DFT results

Within DFT (PBEsol), MgZn$_{2}$O$_{3}$ in Imm2 is found to have a volume of 12 Å^3/atom.
Within r2SCAN+D3(BJ)-ATM, Ti2ZnN in R-3m is found to have a volume of 13 Å^3/atom.
LaAuAl in Imm2 was studied in DFT (PBEsol), where its volume equals 23 Å^3/atom.
Within hybrid DFT (HSE06), V6Mo3TiCr2 in Immm is found to have a volume of 14 Å^3/atom.
MoIr$_{5}$ in Cmmm (8 GPa) was studied in hybrid DFT (HSE06), where its volume equals 14 Å^3/atom.
zinc-blende BeO was studied in AM05, where its volume equals 7 Å^3/atom. Experiment gives BeO (P63mc) a volume of 6.90 Å³/atom (diffraction).
HgZn$_{4}$Te$_{5}$ in I$\bar{4}$m2 was studied in hybrid DFT (HSE06), where its volume equals 30 Å^3/atom.
Sc$_{2}$AsS in R$\bar{3}$m was studied in TM, where its volume equals 19 Å^3/atom.
Y$_{4}$CuZn$_{2}$Al in R$\bar{3}$m was studied in DFT (PBEsol), where its volume equals 22 Å^3/atom.
Ba2SrPbPt2O6 in Cm was studied in DFT (PBEsol), where its volume equals 16 Å^3/atom.
MgMo2Au3 in P4/mmm was studied in r2SCAN+SOC, where its volume equals 16 Å^3/atom.
Within DFT (r2SCAN), CsRbAuSb in P2$_{1}$/m is found to have a volume of 40 Å^3/atom.
WPt5 in P-62m (at 4.5 GPa) was studied in HSE12s, where its volume equals 15 Å^3/atom.
ZnSnP2 in P-4m2 (+2% biaxial strain in the (001) plane) was studied in MS2, where its volume equals 23 Å^3/atom.
Within PET-OMat-S (machine-learned potential), W$_{2}$SiP in P4mm is found to have a volume of 14 Å^3/atom.
YTiIr$_{2}$Al in I$\bar{4}$m2 was studied in DFT (PBEsol), where its volume equals 18 Å^3/atom.
Within DFT (r2SCAN), CaMg$_{5}$Se$_{6}$ in C2/m is found to have a volume of 21 Å^3/atom.
InLu2OZr in P4/mmm was studied in DFT (r2SCAN), where its volume equals 19 Å^3/atom.
Pb4CdS5 in I4/m was studied in DFT (r2SCAN), where its volume equals 25 Å^3/atom.
W6Ge2P in P-62m was studied in PET-OMat-S (machine-learned potential), where its volume equals 15 Å^3/atom.
TaNbWMo in P4mm was studied in PET-OMat-S (machine-learned potential), where its volume equals 17 Å^3/atom.
Within AM05, MgRuRhSi in F$\bar{4}$3m is found to have a volume of 13 Å^3/atom.
Within mBEEF, Cs3SeO4H in P-43m is found to have a volume of 26 Å^3/atom.
Within DFT (PBEsol), InO in I4/mmm is found to have a volume of 18 Å^3/atom.